Simulation summary

At the GW (G0W0 from PBE) level, WMoSe₄ in P-6m2 shows a theoretical band gap of 1.17 eV. In the lab, Mo0.5W0.5Se2 (monolayer, P63/mmc) shows an optical gap of 1.63 eV (monolayer, 12 K, photoluminescence).